YScAlN3 (P3m1) / DFT (PBE) / ΔHf -1.46 eV/atom
Mg2TlCd (F-43m) / PBEsol+D3(BJ)-ATM (remark: doubtful) / average vF 11.96 10⁵ m/s
BiSbO4 (P21/c) / PBE+D4 / mean atomic volume 15.3 Å3/atom; vs lab value: BiSbO4 (C2/c): volume 12.86 Å³/atom (293 K, diffraction)
hafnium titanate (HfTiO4) (C2/m) / DFT (PBEsol) (remark: doubtful) / hole effective mass (harmonic mean over directions) 1.899 mₑ
In3AlN4 (Cm), -0.75% biaxial strain in the (001) plane / TPSS / E_strained − E_unstrained 1.337 meV atom⁻¹ / average in-plane normal stress (+ tensile, − compressive) -1.679 GPa
GaN (R-3m) / HSE06@PBE / calculated electronic band gap 1.74 eV; vs lab value: GaN (P63mc): band gap 3.5 eV (bulk)
In2GaAs3 (I-4m2), +1.2% biaxial strain in the (001) plane / DFT (PBEsol) / minimum optical phonon frequency ω_min at the Γ point (imaginary modes negative) 49.07 1/cm
Ga5P4As (Cm) / AM05 / mean atomic volume 21.0 Å3/atom
PbBi2SnO6 (P4/mmm) / PET-OMat-S (machine-learned potential) / minimum optical phonon frequency ω_min at the Γ point (imaginary modes negative) -197.5 1/cm
Mo4SeTe7 (P3m1) / rev-vdW-DF2 / calculated smallest direct gap 0.652 eV
BaCaHf2O6 (Pmm2) / rSCAN (remark: doubtful: it includes the strain energy of another functional's geometry) / ΔHf -3.58 eV/atom
Cd2SSe (P-6m2), -1.2% biaxial strain in the (0001) plane / PBEsol+D3(BJ) / calculated smallest direct gap 0.274 eV
CuAu-ordered GaInSb2, at 1.5 GPa / PET-MAD-S 1.6+D3(BJ) (machine-learned potential) / mean atomic volume 30.4 Å3/atom
Co4NiGe (P-6m2) / LAK / magnetic moment 1.24 μ_B/atom
LuSmTe2 (R-3m) / DFT (PBEsol) / calculated electronic band gap 0.00 eV
alpha-NaAlO2 (R-3m), -1.2% biaxial strain in the (0001) plane / PBE+D3 / calculated electronic band gap 5.13 eV
ZnCNi3 (Pm-3m), +2% biaxial strain in the (001) plane / LDA (VWN) / calculated electronic band gap 0.00 eV
Sc3SbSe3Te3 (Pm) / PBE+rVV10L / electron effective mass 0.83 mₑ
CdZn2S3 (P3m1), -3.6% uniaxial strain along [1-100], other dimensions held / revPBE+D3(BJ) / calculated smallest direct gap 1.495 eV
MnCoC2O6 (R-3), -1.5% biaxial strain in the (0001) plane / DFT (PBE) / εzz (z normal to the (0001) plane) 1.545 %
TaVSe5 (Pm), at 3 GPa / DFT (PBEsol) / lattice parameter a 6.787 Å / cell length b 3.582 Å / c 7.390 Å / theoretical density 6.226 g cm⁻³ / average nearest-neighbor distance 2.388 Å / shortest Se–neighbor distance in the first coordination shell 2.300 Å
Mn2Ni4ZnSi (R-3m) / DFT (PBEsol) / theoretical density 8.059 g cm⁻³ / average nearest-neighbor distance 2.403 Å / lattice parameter a 3.997 Å / c 19.58 Å / ⟨dNN⟩ (Zn site, 14-fold coordination) 2.621 Å
PtNi (R-3m) / DFT (PBEsol) / theoretical density 16.21 g cm⁻³ / average nearest-neighbor distance 2.603 Å / lattice parameter a 2.677 Å / c 12.56 Å / ⟨dNN⟩ (Pt site, 12-fold coordination) 2.640 Å
GeSi3C3Sn (Pmm2), -3% uniaxial strain along [100] / DFT (PBE) / lattice parameter a 3.044 Å / cell length b 7.417 Å / c 4.824 Å / theoretical density 4.751 g cm⁻³ / average nearest-neighbor distance 2.017 Å / shortest Si–neighbor distance in the first coordination shell 1.874 Å